Computed values

Hg$_{2}$PbSe$_{6}$Zn$_{3}$ (No. 25), on the lattice of CdHg2Zn3Se6 by WC -> calculated lowest direct bandgap 0.555 eV
La$_{4}$O$_{8}$Pt (No. 65), on the lattice of La4NiO8 by GW (G0W0@r²SCAN) -> calculated lowest direct bandgap 3.216 eV
Se$_{3}$Te$_{2}$ (No. 9) by MGGAC -> calculated lowest direct bandgap 1.566 eV; vs expt.: Te0.4Se0.6 (alloy, P3121): band gap 1.25 eV (film, transmittance and reflectance)
B$_{2}$GaLuO$_{6}$ (No. 148), -3% biaxial strain in the (0001) plane by HSE06 hybrid DFT -> calculated lowest direct bandgap 7.102 eV
BiI$_{6}$InRb$_{2}$ (No. 225) by HSE06 hybrid DFT -> calculated lowest direct bandgap 0.851 eV, median optical transition energy 2.891 eV
Au$_{3}$O$_{6}$Y (No. 12) by DD-PBE0 -> calculated lowest direct bandgap 2.326 eV
Cs$_{2}$I$_{6}$LiY (No. 225) by MS-PBEl -> calculated lowest direct bandgap 3.544 eV
InS$_{6}$Sc$_{3}$ (No. 36) by HSE06 hybrid DFT -> calculated lowest direct bandgap 2.767 eV
C$_{4}$H$_{5}$N$_{3}$Se$_{5}$ (No. 2) by HSE06+D3(BJ) -> calculated lowest direct bandgap 1.975 eV
K3SeO4F (I4/mcm), +0.75% shear strain between [100] and [001] by DFT-LDA -> calculated lowest direct bandgap 4.091 eV
Al$_{2}$Ga$_{2}$In$_{2}$N$_{5}$P (No. 5) by r2SCAN meta-GGA -> calculated lowest direct bandgap 0.721 eV
Cs$_{2}$NiO$_{6}$Te (No. 164), at 12 GPa by DD-RSH-CAM -> calculated lowest direct bandgap 4.971 eV
Br$_{4}$Pb (No. 15), at 8 GPa by HSE06+D3 -> calculated lowest direct bandgap 1.782 eV, reciprocal of the direction-averaged inverse hole effective mass 0.506 m0
Bi$_{2}$MgO$_{6}$ (No. 136), -1% biaxial strain in the (001) plane by r²SCANh -> calculated lowest direct bandgap 0.840 eV, median optical transition energy 6.367 eV; vs expt.: Bi2MgO6 (P42/mnm): optical gap 1.8 eV (at an unstated temperature, on a degenerate n-type polycrystal)
C$_{5}$H$_{5}$FIN (No. 11) by rVV10 -> calculated lowest direct bandgap 1.903 eV
CH$_{7}$F$_{5}$N$_{6}$O$_{2}$S (No. 2), at 1 GPa by RS-DDH -> calculated lowest direct bandgap 7.134 eV